Simulation summary

## B2 MgAg (#221), under uniaxial strain of +3% in the [110] direction
r²SCAN results
remark: without LO-TO splitting
highest zone-center phonon frequency: 211 cm-1

## In4B3P7 (Cm), on the lattice of Ga4B3P7
HSE06 results
theoretical smallest direct gap: 0.211 eV

## Cd1 Cu2 (#194), under uniaxial strain of +2% in the [11-20] direction
PBEsol results
density of states within about 0.4 eV of the Fermi level: 0.355 states/eV per atom
energy relative to the unstrained cell: 1.758 meV/atom
uniaxial stress, positive in tension: 2.128 GPa

## AlGa3O6 (R3), +3% biaxial strain in the (0001) plane
PBEsol results
theoretical smallest direct gap: 2.439 eV
measured: Al0.5Ga1.5O3 (alloy, monoclinic beta, C2/m): band gap 5.15 eV (film, XPS energy loss onset)

## Sr2TiNbO6 (P4/mmm)
MACE-MPA-0 (machine-learned potential) results
volume: 13 Å³/atom

## rhombohedral perovskite KNbO3, under an applied pressure of 6 GPa
HSE06@PBE results
theoretical smallest direct gap: 4.553 eV

## TiVO4 (Pmn21)
PBE results
largest spin moment on one atom: 0.963 μB
energy relative to the I-4m2 structure: -1.97 meV/atom

## Ca1 I2 (#136)
r²SCAN results
density: 3.788 g/cm³
mean distance to the nearest neighbour: 3.134 Å
lattice constant a: 7.431 Å
lattice constant c: 4.667 Å
mean distance from the I site to its 3 nearest neighbours: 3.143 Å
measured: Ca1 I2 (P-3m1): density 3.956 g/cm³

## cubic perovskite BaSnO3
r²SCAN results
remark: doubtful: it includes the strain energy of another functional's geometry
formation energy: -2.5 eV/atom

## rock-salt TaC (Fm-3m)
LDA results
bulk modulus: 361 GPa
measured: bulk modulus 344 GPa (room-temperature experiment of Brown et al. 1966)

## O6 Pb2 Si1 Ti1 (#225)
MACE-MPA-0 (machine-learned potential) results
remark: without LO-TO splitting
highest zone-center phonon frequency: 726 cm-1

## Mg1 S1 Se1 Zn1 (#156), +3% equibiaxial strain in (0001)
PET-OMat-S (machine-learned potential) results
volume: 24 Å³/atom

## O5 Sb1 Ta1 (#107)
PBE results
remark: doubtful
hole mass (harmonic mean over directions): 1.534 m_e

## rutile NbO2
LDA results
volume: 11 Å³/atom
measured: NbO2 (I41/a): volume 11.72 Å³/atom (diffraction)

## Sc3SnN (Pm-3m)
PBE results
formation energy: -1.3 eV/atom

## C2 Hf1 Sn1 (#8)
PBEsol results
theoretical smallest direct gap: 1.855 eV

## Bi1 Na6 P1 (#187), +0.75% equibiaxial strain in (0001)
PET-OMAD-S (machine-learned potential) results
energy relative to the unstrained cell: 0.527 meV/atom
mean in-plane stress, positive in tension: 0.412 GPa

## Al3 As1 P2 (#156), lattice fixed to that of Ga3P2As
HSE06@PBE results
theoretical band gap: 2.0 eV

## Co1 Ge1 Ni3 Si3 (#6), +2% equibiaxial strain in (010)
r²SCAN+rVV10 results
density of states within about 0.2 eV of the Fermi level: 0.283 states/eV per atom

## Br3 K4 P3 (#8)
PET-OMAD-S (machine-learned potential) results
remark: without LO-TO splitting
highest zone-center phonon frequency: 813 cm-1

## C1 Ga2 S1 (#156)
LDA results
hole mass (harmonic mean over directions): 0.365 m_e

## Al2 S1 Se1 (#31), under uniaxial strain of +0.8% in the [100] direction
LDA results
remark: doubtful: it relaxed to a cell whose proportions differ from the given one's by over 8%
volume: 23 Å³/atom

## Cu2 Pt1 (#12), +1% equibiaxial strain in (001)
PBE results
lattice constant a: 11.53 Å
lattice constant b: 2.751 Å
lattice constant c: 5.272 Å
density: 13.22 g/cm³
mean distance to the nearest neighbour: 2.582 Å
shortest distance from Cu to its first shell of neighbours: 2.553 Å

## Br3 Cr1 In1 (#14), -1.5% equibiaxial strain in (001)
rev-vdW-DF2 results
volume: 28 Å³/atom